Computed values

Compound & Space group & Method & Result & measured \\
\hline
In3AlNSb3 & Amm2 & HISS & DOS near EF (about ±0.2 eV) 0.106 states/eV per atom & - \\
GaLa3Pb2 & P-3m1, trigonal & DFT-PBEsol & formation energy -0.5 eV atom⁻¹ & - \\
ordered Sn0.5Si0.5HfO4 & P2/m, monoclinic & DFT-PBEsol & transverse acoustic velocity vT in polycrystalline form 3.651 km s⁻¹; Debye temperature ΘD from the average sound velocity 541.5 K & - \\
C15 LaNi2 & Fd-3m & TM & V/N 16 Å³/atom & volume 16.80 Å³/atom (diffraction) \\